| formula | space group | system | experimental value | method | volume [Å³ per atom] |
|---|---|---|---|---|---|
| ordered Ca<sub>3</sub>AsCl<sub>1.5</sub>Br<sub>1.5</sub> | Pmmm, No. 47 | -1.5% equibiaxial strain in (001) | - | PET-OMat-S+D3(BJ) (machine-learned potential) | 27 |
| Li<sub>3</sub>Cd | Fm-3m, No. 225 | - | - | MACE-MPA-0 (machine-learned potential) | 19 |
| PbHgTe<sub>2</sub> | R-3m, No. 166 | P = 2 GPa | - | PET-OMat-S (machine-learned potential) | 31 |
| ordered InAs<sub>0.5</sub>Sb<sub>0.5</sub> | R-3m, No. 166 | - | - | DFT (PBE) | 26 |
| HgMgSe2 | P3m1 | - | - | DFT (PBEsol) | 28 |
| ordered Ge<sub>0.5</sub>Sn<sub>0.5</sub>O<sub>2</sub> | P-6m2, No. 187 | - | - | rigid-ion Morse (force field) | 25 |
| scheelite-type hafnium germanate | - | - | volume = 10.34 Å³/atom (diffraction) | PET-OMat-S (machine-learned potential) | 11 |
| ordered Cd<sub>0.5</sub>Zn<sub>0.5</sub>Te | P3m1, No. 156 | - | - | DFT (PBE) | 33 |
| AgH2N | P42/ncm | - | - | PBE+D3(BJ) | 9 |
| ordered Al<sub>0.5</sub>Ga<sub>0.5</sub> | P4/mmm, No. 123 | P = 6 GPa | - | DFT-LDA | 15 |
| TiW<sub>2</sub>B<sub>6</sub> | R-3m, No. 166 | - | - | DFT (PBE) | 9 |
| Ca<sub>4</sub>SbB<sub>3</sub>O<sub>10</sub> | Cm, No. 8 | - | - | MACE-MPA-0 (machine-learned potential) | 13 |
| Ga<sub>3</sub>LuO<sub>6</sub> | Cm, No. 8 | - | - | MACE-MPA-0 (machine-learned potential) | 12 |
| LiCuBr<sub>2</sub> | P-4m2, No. 115 | - | - | PBE+D3(BJ) | 22 |
| Rb<sub>2</sub>KMnF<sub>6</sub> | I4/mmm, No. 139 | - | - | PBE+U | 18 |
| CaCuOTe | Cmcm, No. 63 | - | - | DFT (PBE) | 19 |
| Sr<sub>2</sub>CrN<sub>3</sub> | P-1, No. 2 | - | volume = 15.60 Å³/atom (173 K, diffraction) | r2SCAN meta-GGA | 16 |
| PtNiAl2 | Pmn21 | -4.5% uniaxial strain along [010] | - | DFT (PBE) | 14 |
| PbSi<sub>9</sub> | R3m, No. 160 | P = 6 GPa | - | GFN1-xTB (tight binding) | 22 |
| HfZrSe<sub>3</sub>O<sub>3</sub> | Pm, No. 6 | - | - | PBE+D3(BJ) | 18 |
| cesium sodium lanthanum chloride (Cs<sub>2</sub>NaLaCl<sub>6</sub>) | I4/mmm, No. 139 | - | - | r2SCAN meta-GGA | 33 |
| WMoC2 | Pmm2 | - | - | DFT (PBEsol) | 10 |
| B2 CuZr | - | - | - | r2SCAN meta-GGA | 17 |
| monoclinic GaAlO<sub>3</sub> | C2/m, No. 12 | +1.6% uniaxial strain parallel to [100] | - | CHGNet 0.3.0+D3(BJ) (machine-learned potential) | 10 |